intermetallic LaPdAl [P6̄m2] by hybrid DFT (HSE06) → calculated bandgap energy 0.00 eV
rutile molybdenum(IV) oxide [P4₂/mnm] by SCAN → calculated bandgap energy 0.00 eV
InGa₂N₃ (indium gallium nitride) [Imm2], +2% biaxial (100) strain at constant perpendicular cell length by DFT (PBEsol) → calculated bandgap energy 0.43 eV
chalcopyrite silver indium disulfide by hybrid DFT (HSE06) → calculated bandgap energy 1.43 eV [experimental value: band gap 1.87 eV (chalcopyrite, 300 K)]
RuW₂N₃ (ruthenium tungsten nitride) [Cm], in the unit cell of TiW₂N₃ by hybrid DFT (HSE06) → calculated bandgap energy 0.00 eV
dibarium germanate [I4/mmm], in the unit cell of Ba₂SnO₄ by GW (G0W0@PBEsol) → calculated bandgap energy 3.53 eV
boron nitride [Fmm2] by HISS → calculated bandgap energy 5.29 eV [experimental value: BN (hexagonal, P63/mmc): band gap 6.4 eV (approximate)]
intermetallic TiAgAl₆ [P4/mmm] by hybrid DFT (HSE06) → calculated bandgap energy 0.00 eV
AuGaSe₂ (gold gallium selenide) [P4₂/m] by hybrid DFT (HSE06) → calculated bandgap energy 3.37 eV
LaYNb₂O₈ (lanthanum yttrium niobium oxide) [I4̄] by DFT (PBEsol) → calculated bandgap energy 3.93 eV
Nb4S3Se5 [P3m1], +2.4% uniaxial strain along [1-100], other dimensions held by optB86b-vdW → calculated bandgap energy 0.00 eV
LaNiGe (lanthanum nickel germanide) [I4₁md] by hybrid DFT (HSE06) → calculated bandgap energy 0.00 eV
SiS2 [Pna21] by HSE06+D3(BJ) → calculated bandgap energy 4.19 eV
intermetallic NbTaAl [Imma] by hybrid DFT (HSE06) → calculated bandgap energy 0.00 eV
PdSeO4 [C2/c], +3.6% uniaxial strain along [100] by DFT (LDA) → calculated bandgap energy 1.26 eV
Hf1 S1 Te1 [C2/m] by r2SCAN+rVV10 → calculated bandgap energy 0.00 eV
Mg1 Pb2 S1 Se2 [P3̄m1] by hybrid DFT (HSE06) → calculated bandgap energy 1.02 eV
Ba2STe [R3m] by r2SCAN+D3(BJ) → calculated bandgap energy 1.98 eV
AgAuAl2O4 [P-6m2], at 2.5 GPa by hybrid DFT (HSE06) → calculated bandgap energy 1.44 eV
Li3PO4 [P-43m] by hybrid DFT (HSE06) → calculated bandgap energy 6.96 eV [experimental value: Li3PO4 (Pnma): optical gap 8.16 eV (single crystal, 293 K, optical absorption edge at K = 100 cm-1)]
CdMg2S3 [P3m1] by DSH → calculated bandgap energy 4.02 eV
InSnP (indium tin phosphide) [F4̄3m] by hybrid DFT (HSE06) → calculated bandgap energy 0.00 eV
Br6 Cu2 Te1 [R3̄] by DD-RSH-CAM → calculated bandgap energy 2.84 eV
SrCaBiBr (strontium calcium bismuth bromide) [R3m] by DSH → calculated bandgap energy 1.29 eV
rock-salt zirconium(III) nitride, -1.5% strain applied along the [111] axis by DFT (PBEsol) → calculated bandgap energy 0.00 eV [experimental value: unstrained ZrN (Fm-3m): band gap 0 eV (a metal, no gap)]
Hg2 Se1 Te1 [R3m], +1.5% equibiaxial strain in (112̄0) by DFT (PBEsol) → calculated bandgap energy 0.00 eV
potassium diiodoaurate(I) [C2/m] by B1WC → calculated bandgap energy 3.94 eV
L12 Ni3Sn [Pm-3m], -0.8% uniaxial strain along [001] by HISS → calculated bandgap energy 0.00 eV [experimental value: unstrained Ni3Sn (P63/mmc): band gap 0 eV (a metal, no gap)]
Al3 As2 Ga1 P2 [Pmm2] by hybrid DFT (HSE06) → calculated bandgap energy 2.12 eV
Ag₂HgSnS₄ (silver mercury tin sulfide) [I4̄2m], +1% strain applied along the [001] axis by hybrid DFT (HSE06) → calculated bandgap energy 1.02 eV [experimental value: unstrained Ag2HgSnS4 (orthorhombic): band gap 1.38 eV (298 K)]
Pb₂HgZn₃Te₆ (lead mercury zinc telluride) [P3m1] by MS0 → calculated bandgap energy 0.32 eV
tricalcium tungstate [P2₁/c] by hybrid DFT (HSE06) → calculated bandgap energy 4.76 eV [experimental value: band gap 3.6 eV (powder, diffuse reflectance)]